Simulation summary

At the r2SCAN+rVV10 level, GeSbS (space group P-1, triclinic) shows a ΔEf of -0.12 eV per atom.
At the time-dependent r2SCAN level, MgCr4S8 (space group F-43m, cubic) shows an energy of the dominant peak in the electron energy-loss spectrum from time-dependent DFT of 21.5 eV.
At the r2SCAN level, Hf2ZrO (space group Cc) shows an average volume per atom of 17.4 Å^3/atom.
According to r2SCANh, LaMoO4 (space group P2_1/c, monoclinic) (remark: without LO-TO splitting) has a highest-frequency Γ mode without LO–TO splitting of 860 cm⁻¹.
At the r2SCAN level, WMoSi4 (space group P4/mmm) shows a magnetic moment of 0.00 μB per atom.
According to r2SCAN, V2Mn3Ga (space group P-3m1, trigonal) has a magnetic moment of 0.73 μB per atom.
According to a calculation of effective masses (r2SCAN on HSE06's structure, without spin-orbit coupling), 2H-SiC (remark: or more) has a minimum energy separation to the next conduction band for states near the CBM of 5.00 eV and a splitting between the lowest and next conduction bands at the conduction band minimum of 5.00 eV.
According to r2SCANh, PbSb2O6-type SrSb2O6 (space group P-31m) (remark: without LO-TO splitting) has a highest-frequency Γ mode without LO–TO splitting of 682 cm⁻¹.
At the r2SCAN level, KTbSe4 (space group P4/nbm, tetragonal) (remark: 4f moments left out) shows a magnetic moment of 0.00 μB per atom.
At the r2SCAN level, NbRu6Al5 (space group Immm, orthorhombic) shows an incompressibility of 229 GPa.
According to Boltzmann equation in PET-MAD, on a structure that the potential relaxed and DFT didn't, MgGa2SiN4 (space group Pmn2_1, orthorhombic) (temperature: 300) has a mean LTC at room temperature (phonon Boltzmann equation, machine-learned force field) of 71.39 W/m·K, a lattice thermal conductivity along the most conductive direction at room temperature from the Boltzmann transport equation with a machine-learned potential of 77.90 W/m·K, a phonon thermal conductivity κph in the direction where it is lowest, from the Boltzmann equation with an ML potential at room temperature of 66.29 W/m·K, a highest-to-lowest directional ratio of lattice thermal conductivity κl at room temperature obtained by solving the BTE with a machine learning potential (MLP) of 1.18, a κL,avg (300 K, isotopically pure, BTE, MLIP) of 74.70 W/m·K and a mean relative phonon linewidth at room temperature (BTE, machine-learning potential) of 0.42 %.
At the Boltzmann equation in the hybrid HSE06 level, SrThV2O8 (space group I-4m2, tetragonal) shows a relative coherence contribution to the lattice thermal conductivity at room temperature (BTE, HSE06) of 4.37 %, a ratio of maximum to minimum directional lattice thermal conductivity at room temperature from the Boltzmann transport equation with HSE06 of 1.31, a HSE06-BTE phonon thermal conductivity at room temperature, minimised over all directions of 5.58 W/m·K, an avg. phonon linewidth/frequency (300 K, BTE, HSE06) of 2.03 % and a κl,avg (HSE06, T = 300 K) of 6.2 W/m·K.
According to r2SCAN, Sc12Ni6In (space group Im-3, cubic) has a ΔEf of -0.38 eV per atom.
At the PBEsol level, LaPtAg (space group Cmcm, orthorhombic) shows an average volume per atom of 22.5 Å^3/atom.
According to r2SCAN, Mg2Zr (space group I4/mmm, tetragonal) has a maximum local moment m_max of 0.49 μB, a saturation magnetic polarisation Js of 0.00 T, an unsigned degree of spin polarisation at EF of 0.00 % and an E(lowest non-FM order) − E(FM) of -8 meV per magnetic atom.
At the r2SCAN level, Ti8O13 (space group R-3, rhombohedral) shows an average volume per atom of 11.4 Å^3/atom.
At the AMSET without the carriers' screening of phonons (r2SCAN's bands fitted to HSE06's, with spin-orbit coupling) level, ZnInAsSe (space group R3m, rhombohedral) shows a POP share of the total hole scattering rate at 600 K (pure crystal) of 92 %, a thermoelectric power factor (PF) anisotropy ratio, best/worst axis, with hole doping optimized for the best axis (AMSET, T = 600 K) of 7.5, a doping-optimised p-type AMSET power factor along the most favourable axis at 600 K of 15.3 μW/(cm K²), a hole conductivity σp from AMSET (10¹⁹ holes/cm³, 600 K) of 62 S/cm and an AMSET-calculated mobility at 600 K for a hole concentration of 10¹⁹ cm⁻³ of 39 cm²/(V s).
According to r2SCAN, Fe7Ga (space group I4/mmm, tetragonal) has a CIELAB a* − b* of -0.4.
According to r2SCAN+rVV10, Cs3SnTe3 (space group C2/c, monoclinic) has a magnetic moment of 0.00 μB per atom.
According to r2SCAN+rVV10, a (1 1 0)-oriented KGaTe2 surface (space group I-42d, tetragonal) has an ionization potential of 4.93 eV.
According to r2SCAN, TiO(SO4) (space group Pna2_1, orthorhombic) has an average volume per atom of 13.3 Å^3/atom. In the lab, TiO(SO4) (Pnma) shows a volume of 12.95 Å³/atom (298 K, diffraction).
At the r2SCAN level, a (1 0 1)-oriented InAlBi2 surface (space group I-42d, tetragonal) shows a surface formation energy of 0.47 J m-2.
At the r2SCAN+rVV10 level, Ca2Al2Se5 (space group P-3m1) shows a crystal density of 3.79 g cm⁻³, a decomposition energy (negative if stable) of 85 meV/atom and a cohesive energy of 4.35 eV per atom.
At the r2SCAN level, BaCaAg3 (space group Cmcm, orthorhombic) shows a magnetic moment of 0.00 μB per atom.
According to HSE06+D3, ScSb3Te6 (space group P21/m) has an average volume per atom of 29.7 Å^3/atom.
According to r2SCAN, SrZnGe2 (space group Cmcm, orthorhombic) has an average volume per atom of 22.1 Å^3/atom.
According to r2SCAN, Lu2GeTe (space group R-3m, rhombohedral) has an incompressibility of 67 GPa.
At the r2SCAN, from the optical spectrum level, L12 MnPt3 (space group Pm-3m) shows a plasma frequency ωp of the free electrons of 6.27 eV.
At the phonons at Γ and the response to a field (r2SCAN) level, LiAlSi (space group F-43m, cubic) shows a static relative permittivity supplied to AMSET of 16.6 and an effective polar optical phonon energy ħω_po of 52 meV.
At the r2SCAN level, Nd11Ru4In9 (space group Cmmm) shows a shear elastic modulus of 27 GPa and a modulus of elasticity of 71 GPa.
According to r2SCAN+rVV10, Cs2AgSbCl6 double perovskite (space group Fm-3m) has a ΔEf of -1.59 eV per atom.
At the Boltzmann equation in PBEsol level, wurtzite-derived Mg2PN3 (temperature: 300) shows an average lattice thermal conductivity at room temperature from the Boltzmann transport equation (PBEsol) of 25.52 W/m·K, a lattice thermal conductivity along the least conductive direction at room temperature (BTE, PBEsol) of 20.81 W/m·K, a κL,max/κL,min at room temperature from the PBEsol phonon BTE of 1.42, a mean relative phonon linewidth at room temperature (BTE, PBEsol) of 0.95 % and a ratio of off-diagonal to total phonon thermal conductivity at room temperature in a PBEsol BTE calculation of 1.58 %.